{"formula": "Ag8AtIn8S7SbTe7", "sg": "P1", "xc": "HSEsol", "volume [Å³ per atom]": 28.9}
{"formula": "Cu6O32ReRuV8", "sg": "C2/m", "xc": "r²SCAN+U+rVV10", "volume [Å³ per atom]": 10.4}
{"formula": "FNb2O7Ta", "sg": "Pmmn", "xc": "DFT-r2SCAN", "volume [Å³ per atom]": 14.4}
{"formula": "rock-salt SrO", "sg": "Fm-3m", "lab value": "volume 17.01 Å³/atom (diffraction)", "xc": "DFT-r2SCAN", "volume [Å³ per atom]": 17.2}
{"formula": "InNi3SbSn4", "sg": "P3m1", "xc": "DFT-r2SCAN", "volume [Å³ per atom]": 20.1}
{"formula": "OPb", "sg": "P4/nmm", "lab value": "volume 19.64 Å³/atom (2 K, diffraction)", "xc": "DFT-r2SCAN", "volume [Å³ per atom]": 21.2}
{"formula": "Ag11O36V12", "sg": "C2", "xc": "r²SCAN+U", "volume [Å³ per atom]": 14.5}
{"formula": "BPd6", "sg": "C2/c", "xc": "DFT-r2SCAN", "volume [Å³ per atom]": 14.0}
{"formula": "CsNb5O13", "sg": "C2/m", "xc": "DFT-r2SCAN", "volume [Å³ per atom]": 15.7}
{"formula": "Sr2PbHfSi2O10", "sg": "P-1", "xc": "DFT-r2SCAN", "volume [Å³ per atom]": 13.6}
{"formula": "Ag2CuPt3", "sg": "P-3m1", "xc": "r²SCAN+rVV10", "volume [Å³ per atom]": 15.0}
{"formula": "Cd4HgPd4Rh", "sg": "R3m", "xc": "HSE06+D3", "volume [Å³ per atom]": 16.1}
{"formula": "HfMg2O4", "sg": "I4/mmm", "xc": "DFT-HSE06", "volume [Å³ per atom]": 11.3}
{"formula": "AgF2InO", "sg": "Pnma", "xc": "r²SCAN+rVV10", "volume [Å³ per atom]": 13.5}
{"formula": "Hf4WC4N", "sg": "I4/m", "xc": "r²SCAN+rVV10", "volume [Å³ per atom]": 11.8}
{"formula": "Cs2LiAlAs2", "sg": "P-4m2", "xc": "optB86b-vdW", "volume [Å³ per atom]": 27.9}
{"formula": "AgO6UV", "sg": "P21/c", "lab value": "volume 14.01 Å³/atom (diffraction)", "xc": "DFT-r2SCAN", "volume [Å³ per atom]": 14.6}
{"formula": "LiMg2InTe4", "sg": "Pmn21", "xc": "r²SCAN+rVV10", "volume [Å³ per atom]": 33.1}
{"formula": "Hf3SnB8O20", "sg": "P1", "xc": "DFT-r2SCAN", "volume [Å³ per atom]": 8.5}
{"formula": "In2MgS4", "sg": "I-42m", "lab value": "In2MgS4 (Fd-3m): volume 21.80 Å³/atom (diffraction)", "xc": "DFT-HSE06", "volume [Å³ per atom]": 25.6}
{"formula": "Cu2HgS4Sn", "sg": "I-42m", "xc": "r²SCAN+rVV10", "volume [Å³ per atom]": 21.0}
{"formula": "Mg3NaO6Sb", "sg": "C2", "xc": "DFT-r2SCAN", "volume [Å³ per atom]": 10.9}
{"formula": "LaAl2", "sg": "I41/amd", "xc": "DFT-r2SCAN", "volume [Å³ per atom]": 25.7}
{"formula": "Bi4S12Si3", "sg": "I-43d", "xc": "r²SCAN+rVV10", "volume [Å³ per atom]": 24.6}